Calculated properties

We ran r2SCAN+rVV10 on IrNi3Si4 in R3, no. 146 and found that its enthalpy of formation is -0.45 eV/atom. We ran mBJ on α-SnCN2H5I3 in Amm2, no. 38 (uniaxial strain ε = +3% along [010]) and found that its direction-averaged hole mass mh (harmonic mean) is 0.142 m0. When Ge9Si in I-4m2 (+0.75% shear strain between [100] and [001]) is calculated with PBE+D3(BJ) (remark: without LO-TO splitting), the top zone-centre optical mode is 386 cm-1. We ran r2SCAN on PbTi2SnS6 in P4/mmm, no. 123 and found that its N(E) within ~0.2 eV of EF is 0.229 states/eV per atom. We ran rSCAN on rock-salt sodium fluoride and found that its calculated minimum direct band gap is 7.210 eV. When it is measured, the band gap is 11.5 eV. We ran AM05 on B2 cesium chloride (under biaxial strain of +0.75% in the (001) plane) and found that its atomic volume is 35.6 A^3/atom. Experiment gives unstrained CsCl (Pm-3m) a volume of 35.04 Å³/atom (diffraction). We ran PBEsol on Ge4SSeTe2 in Pm (remark: doubtful: it includes the strain energy of another functional's geometry) and found that its enthalpy of formation is -0.13 eV/atom. We ran HSE03 on Li2TaNbO6 in Fm-3m, no. 225 and found that its calculated minimum direct band gap is 3.068 eV.